DFT results

Within PBEsol+U, a sheet of CrGaS2Cl2 (remark: doubtful) is found to have an electron affinity of 6.04 eV.
Within GFN1-xTB (tight binding), MoSSe in P-6m2 (remark: doubtful: it relaxed to a cell whose proportions differ from the given one's by over 8%) is found to have an energy relative to the P3m1 order of -7.654 meV/atom.
orthorhombic sodium metatantalate in Pnma (+1% uniaxial deformation along [001]) was studied in DFT (PBE), where its lowest optical phonon at the zone centre (negative if imaginary) equals 18.74 cm⁻¹, its mean electronic relative permittivity equals 5.287 and its long-wavelength refractive index (mean over directions) equals 2.299.
Ge₂BiGaTe₅ in R3m (pressure: 3 GPa) was studied in rev-vdW-DF2, where its lattice constant a equals 4.096 Å, its lattice constant c equals 50.95 Å, its density equals 7.145 g/cm³, its mean distance to the nearest neighbour equals 2.873 Å and its mean distance from the Ga site to its 6 nearest neighbours equals 2.883 Å.
Au₂GeS₃ in Imm2 was studied in DFT (PBEsol), where its density of states within about 0.2 eV of the Fermi level equals 0.249 states/eV per atom and its energy relative to the Cc structure equals 25.90 meV/atom.
Within PET-OMat-S (machine-learned potential), PdCoGeSi in Pm is found to have a volume of 14.0 Å³/atom.
Within MACE-MPA-0 (machine-learned potential), InPS₄ in I4̄ ((100) in-plane biaxial strain of +1.5%) is found to have an energy relative to the unstrained cell of 1.343 meV/atom and a mean in-plane stress, positive in tension of 0.548 GPa.
Within DFT (PBEsol), Al₃V₂As₃ in R32 (spin-unpolarized) is found to have a volume of 15.2 Å³/atom.
Within MACE-MPA-0 (machine-learned potential), BaSrNb₂O₆ in P4/mmm is found to have an energy of formation of -2.91 eV/atom.
Within r2SCAN meta-GGA, Sc₂InAlO₆ in P6̄m2 is found to have a volume of 11.7 Å³/atom.
wurtzite GaN in P63mc (+0.5% uniaxial strain along [11-20]) was studied in vdW-DF-cx, where its lowest optical phonon at the zone centre (negative if imaginary) equals 141.3 cm⁻¹.
Within DFT (PBEsol), Au2PdIn in P3m1 is found to have a density of 14.52 g/cm³, a mean distance to the nearest neighbour of 2.755 Å, a lattice constant a of 3.065 Å, a lattice constant c of 8.651 Å and a mean distance from the Pd site to its 12 nearest neighbours of 2.903 Å.
A two-dimensional (2D) nanosheet of Ta₂Se₃S was studied in DFT (PBE), where its density of states within about 0.2 eV of the Fermi level equals 0.712 states/eV per atom.
MgSn₂O₅ in Cmcm was studied in DFT (PBE), where its mean electron mass equals 0.26 m_e.
CsPbBr₂I in P4/mmm (+0.8% uniaxial deformation along [110]) was studied in DFT (PBEsol), where its lowest optical phonon at the zone centre (negative if imaginary) equals -29.47 cm⁻¹.
Within GFN1-xTB (tight binding), NiSi2 in Fm-3m (+0.75% biaxial strain in the (001) plane) is found to have a volume of 15.0 Å³/atom. In the lab, unstrained NiSi2 (Fm-3m) shows a volume of 13.17 Å³/atom (diffraction).
Li₄YTaO₆ in C2 was studied in GW (G₀W₀@PBE), where its computed band gap equals 5.92 eV.
Y₂InGaO₆ in P6̄m2 ((0001) in-plane biaxial strain of +2%) was studied in HSE06@PBE, where its computed smallest direct gap equals 4.221 eV.
ZnMnTe₂ in Pmmm was studied in DFT (PBE) (remark: doubtful: it includes the strain energy of another functional's geometry), where its energy of formation equals -0.10 eV/atom.
PdNiGaAg in Cm was studied in DFT-LDA, where its density of states within about 0.2 eV of the Fermi level equals 0.509 states/eV per atom and its mean Fermi velocity equals 5.150 10⁵ m/s.
Ru₂HgSi in P4/mmm (+1.2% uniaxial deformation along [110]) was studied in LAK, where its density of states within about 0.2 eV of the Fermi level equals 0.955 states/eV per atom and its mean Fermi velocity equals 3.403 10⁵ m/s.
β-disilver telluride was studied in DFT (PBEsol), where its volume equals 21.8 Å³/atom. Experiment gives Ag2Te (P21/c) a volume of 22.56 Å³/atom (297 K, diffraction).
Within PBE+U, Sr3YVO6 in C2/c is found to have a lattice constant a of 9.507 Å, a lattice constant b of 9.899 Å, a lattice constant c of 6.907 Å and a β of the conventional cell of 93.40 °.
Hf₂GaAl in Cmmm ((010) in-plane biaxial strain of -1%) was studied in PET-OMAD-S (machine-learned potential), where its volume equals 18.0 Å³/atom.